1. Hf₃ZrC₄ (Pm3̄m): LAK cell volume per atom 12.8 Å^3/atom
2. CaB₂C₂ (Pnnm): HISS cell volume per atom 10.8 Å^3/atom
3. Cu2ZnSiS2Te2 (Fmm2): HSE cell volume per atom 22.4 Å^3/atom
4. Sn₄CdSeTe₄ (R3m): HSE cell volume per atom 30.8 Å^3/atom
5. Sn₃SiGe₄ (Amm2), (100) biaxial strain, ε = +0.5%: HSE cell volume per atom 27.1 Å^3/atom
6. SrHfV₂O₈ (C2/m), +0.75% strain applied along the [001] axis: GGA-PBEsol cell volume per atom 15.3 Å^3/atom
7. InAl4P2As3 (R3m): r²SCAN cell volume per atom 22.9 Å^3/atom
8. hexagonal WSi₂, -0.8% strain applied along the [112̄0] axis: PET-MAD-S 1.6 (machine-learned potential) cell volume per atom 13.2 Å^3/atom [observed: unstrained WSi2 (I4/mmm): volume 13.48 Å³/atom (diffraction)]